Computed values

Calculations on Al4NbSb4Sc2V in C222, orthorhombic (biaxially strained by +1.6% in the (010) plane) with GGA-PBEsol yield a distance from Al to its farthest first-shell neighbor of 3.626 Å and a strain perpendicular to the (010) plane of -0.602 %.
With GFN1-xTB (tight binding), we obtain for CdGa4MgO8 in F-43m, cubic a cell volume per atom of 12 Å³ per atom.
Calculations on ScB2P3 in Cmcm with PET-OMat-S (machine-learned potential) yield a cell volume per atom of 14 Å³ per atom.
With revPBE+D3(BJ)+U, we obtain for delafossite LaCuO2 in R-3m a cell volume per atom of 18 Å³ per atom. As measured, it has a volume of 18.10 Å³/atom (diffraction).